DFT results

At the GGA-PBEsol level, Cs2HfI6 [Fm-3m] shows a volume of 42 Å³/atom. As measured, it has a volume of 43.46 Å³/atom (diffraction). According to GGA-PBE, In3ScO6 [R3, #146] has a volume of 13 Å³/atom. According to GFN1-xTB (tight binding), Ge11Sn [Cm, #8] has a volume of 25 Å³/atom. According to GGA-PBEsol, LaRh3 [R-3m] (+1% uniaxial strain along [11-20]) has a volume of 18 Å³/atom. Experimentally, unstrained LaRh3 (R-3m) has a volume of 18.06 Å³/atom (diffraction). At the GGA-PBEsol level, Ba3SrZr2Nb2O12 [I4mm, #107] shows a volume of 14 Å³/atom. According to GGA-PBE, Y3Sc2AlN6 [P3m1, #156] (-1.2% uniaxial deformation along [11-20]) has a volume of 13 Å³/atom. At the r2SCAN+D3(BJ) level, SnTaS4 [P3m1, #156] shows a volume of 21 Å³/atom. According to MACE-MPA-0 (machine-learned potential), ordered Mg0.75Zn0.25O [C2/m, #12] has a volume of 10 Å³/atom. At the PBE+D3(BJ) level, MoSTe [R3m, #160] shows a volume of 20 Å³/atom. According to PET-OMat-S (machine-learned potential), TiNi15Al4 [P4/mmm] (+0.75% biaxial strain in the (110) plane) has a volume of 11 Å³/atom. At the PET-OMat-S (machine-learned potential) level, MoCrC2 [P63/mmc, #194] ((0001) biaxial strain, ε = -0.5%) shows a volume of 9 Å³/atom. According to GGA-PBEsol, K2PbZnAs2 [P-6m2, #187] has a volume of 31 Å³/atom.